GGA-PBEsol run on LaScNiO4 in I4mm finished: cell parameter a = 3.681 angstrom, unit-cell parameter c = 12.01 angstrom, ρ = 6.260 g/cm³, average nearest-neighbour interatomic distance = 1.975 angstrom, smallest first-neighbour distance of scandium = 2.030 angstrom, longest center-to-vertex distance in the Sc coordination polyhedron = 2.030 angstrom
PBE+D3(BJ) run on Mo3ReS8 in P-6m2, -3% axial strain in the [1-100] direction finished: cell parameter a = 3.079 angstrom, unit-cell parameter c = 24.16 angstrom, ρ = 6.013 g/cm³, average nearest-neighbour interatomic distance = 2.380 angstrom, smallest first-neighbour distance of sulfur = 2.375 angstrom, longest center-to-vertex distance in the S coordination polyhedron = 2.408 angstrom
GGA-PBEsol run on PbSn4S5 in I4/mmm, -1% axial strain in the [001] direction finished: cell parameter a = 4.085 angstrom, unit-cell parameter c = 28.58 angstrom, ρ = 5.865 g/cm³, average nearest-neighbour interatomic distance = 2.824 angstrom, smallest first-neighbour distance of sulfur = 2.801 angstrom, longest center-to-vertex distance in the S coordination polyhedron = 2.925 angstrom [measured: unstrained PbSn4S5 (montesite): density 5.66 g/cm³ (natural, massive; species status uncertain)]
r²SCAN run on LiAsF6 in R-3, -1.6% (0001) biaxial strain (remark: doubtful: two programs disagree under PBEsol) finished: cell parameter a = 4.810 angstrom [measured: unstrained LiAsF6 (R-3): a = 5.016, c = 13.028 Å (powder XRD)]
r²SCAN run on MnP-type NiSi, at p = 4 GPa finished: cell parameter a = 5.089 angstrom, length of lattice vector b = 3.322 angstrom, unit-cell parameter c = 5.510 angstrom, ρ = 6.188 g/cm³, average nearest-neighbour interatomic distance = 2.253 angstrom, smallest first-neighbour distance of silicon = 2.253 angstrom [measured: NiSi (B31 (MnP type), Pnma) at ambient pressure: density 5.86 g/cm³; NiSi (Pnma): a = 5.18, b = 3.34, c = 5.62 Å (diffraction, on the paper's own axes)]
GGA-PBE run on MoAl5 in R-3c finished: cell parameter a = 4.950 angstrom, unit-cell parameter c = 26.31 angstrom, ρ = 4.119 g/cm³, average nearest-neighbour interatomic distance = 2.728 angstrom [measured: a = 4.951, c = 26.23 Å (diffraction); MoAl5 (phase not stated): density 3.981 g/cm³ (X-ray)]
GGA-PBEsol run on SiGe in Ama2 finished: cell parameter a = 3.921 angstrom, length of lattice vector b = 11.09 angstrom, unit-cell parameter c = 7.839 angstrom, ρ = 3.926 g/cm³, average nearest-neighbour interatomic distance = 2.378 angstrom
GGA-PBEsol run on KLaIrO4 in I4mm finished: cell parameter a = 3.905 angstrom, unit-cell parameter c = 12.51 angstrom, ρ = 7.557 g/cm³, average nearest-neighbour interatomic distance = 2.105 angstrom
GGA-PBE run on Zn2ZrTiO6 in C2/m finished: cell parameter a = 12.70 angstrom, length of lattice vector b = 3.169 angstrom, unit-cell parameter c = 6.721 angstrom, ρ = 4.734 g/cm³, average nearest-neighbour interatomic distance = 1.960 angstrom, cell angle beta (conventional cell) = 108.4 °
GGA-PBE run on Sn3Ge7 in R3m, +2.25% (0001) biaxial strain finished: cell parameter a = 4.348 angstrom, unit-cell parameter c = 52.38 angstrom, ρ = 5.022 g/cm³, average nearest-neighbour interatomic distance = 2.592 angstrom, smallest first-neighbour distance of tin = 2.673 angstrom, longest center-to-vertex distance in the Sn coordination polyhedron = 2.798 angstrom
PBE+U run on CaGd2Cu13Tl2 in R-3m finished: cell parameter a = 5.137 angstrom, unit-cell parameter c = 38.50 angstrom
GGA-PBE run on InAlPAs in Pmm2 finished: cell parameter a = 4.107 angstrom, length of lattice vector b = 4.136 angstrom, unit-cell parameter c = 5.849 angstrom, ρ = 4.140 g/cm³, average nearest-neighbour interatomic distance = 2.476 angstrom
rev-vdW-DF2 run on Ge2Ti2Te5 in P-3m1, -0.75% (11-20) biaxial strain finished: cell parameter a = 3.795 angstrom, unit-cell parameter c = 18.40 angstrom, ρ = 6.324 g/cm³, average nearest-neighbour interatomic distance = 2.812 angstrom, smallest first-neighbour distance of germanium = 2.900 angstrom, longest center-to-vertex distance in the Ge coordination polyhedron = 2.902 angstrom
GGA-PBE run on HfTiC2 in Pmmn, +1.5% (010) biaxial strain finished: cell parameter a = 3.235 angstrom, length of lattice vector b = 4.497 angstrom, unit-cell parameter c = 6.457 angstrom, ρ = 8.853 g/cm³, average nearest-neighbour interatomic distance = 2.235 angstrom, smallest first-neighbour distance of carbon = 2.221 angstrom
GGA-PBE run on ScPb2TaO6 in Amm2, -2% (001) biaxial strain finished: cell parameter a = 8.007 angstrom, length of lattice vector b = 5.730 angstrom, unit-cell parameter c = 6.047 angstrom, ρ = 8.813 g/cm³, average nearest-neighbour interatomic distance = 2.048 angstrom, smallest first-neighbour distance of lead = 2.440 angstrom
GGA-PBEsol run on In2NAs in P3m1 finished: cell parameter a = 3.864 angstrom, unit-cell parameter c = 6.578 angstrom, ρ = 6.220 g/cm³, average nearest-neighbour interatomic distance = 2.290 angstrom, smallest first-neighbour distance of arsenic = 2.543 angstrom, longest center-to-vertex distance in the As coordination polyhedron = 2.655 angstrom